Calculated properties

1. Fe<sub>2</sub>AsI (space group P4mm): PBE+D3(BJ) (remark: doubtful) lattice constant c 6.060 Å
2. nevskite (BiSe), neutral bismuth vacancy (site 3 of 3), 36-atom host supercell: r2SCAN+D3(BJ) calculated gap between filled and empty levels 0.000 eV
3. Ti<sub>4</sub>Fe<sub>5</sub>CoGa<sub>2</sub> (space group Amm2): r2SCAN (remark: doubtful: it includes the strain energy of another functional's geometry) energy of mixing from Ti2Fe3Ga and Ti2Co3Ga in the P63/mmc structure -24.95 meV/atom
4. CaMg2I6, neutral Mg vacancy in a sheet, 27-atom cell: HSE06 calculated gap between filled and empty levels 2.157 eV
5. NbWS<sub>3</sub>Te (space group P3m1), iodine substitutional on tellurium, at a (0001) biaxial strain of +0.8% (ordered structure's axes), site fraction 1/4: rev-vdW-DF2 substitution energy 0.12 eV
6. WMo3C4 (space group Imm2), (100) surface, 4.3 Å film: PBEsol work function 4.37 eV
7. CsSrCl<sub>3</sub> (space group Cmcm): mBJ (remark: doubtful) hole mass (harmonic mean over directions) 3.443 m_e
8. rutile VO2 (space group P42/mnm), (001) surface, 5.6 Å film: PBE density of states within about 0.2 eV of the Fermi level 0.473 states/eV per atom, spin polarisation near the Fermi level 97.18 %, largest spin moment on one atom 1.103 μB
9. SbInSeTe<sub>2</sub> (space group R3m), sheet, 3L: PBE+D3(BJ) cleavage energy 0.49 J/m2
10. (11-20) PdTe<sub>2</sub> surface (space group P-3m1), 6.1 Å thick layer: PBEsol mean distance to the nearest neighbour 2.621 Å, distance between the film's outermost nuclei 3.831 Å, shortest distance between two atoms 2.593 Å
11. (110) ZnTe surface (space group F-43m), 6.4 Å thick layer: SCAN (remark: doubtful: it includes the strain energy of another functional's geometry) surface energy 0.35 J/m2; vs expt.: surface energy 0.56 J/m² ((110) face, fracture energy, fracture experiments)
12. RbAlHf2SO5 (space group Pmmm): LDA (remark: doubtful) hole mass (harmonic mean over directions) 1.837 m_e
13. NbFeZn2 (space group P4/mmm): PBEsol volume 13.9 Å³/atom
14. Ti<sub>4</sub>NbN<sub>5</sub> (space group Immm): PBE calculated band gap 0.00 eV
15. rock-salt LaSb: rev-vdW-DF2 (remark: doubtful: it includes the strain energy of another functional's geometry) energy of formation -1.28 eV/atom; vs expt.: formation enthalpy -261.1 kJ/mol (300 K, direct-reaction isoperibol calorimetry)
16. ordered Si<sub>0.75</sub>Ge<sub>2.25</sub>N<sub>4</sub> (space group P1), tin substitutional on germanium (site 2 of 9), 1-in-9 replacement: HSE06@PBE calculated widest gap near the Fermi level 3.836 eV, calculated gap between filled and empty levels 3.836 eV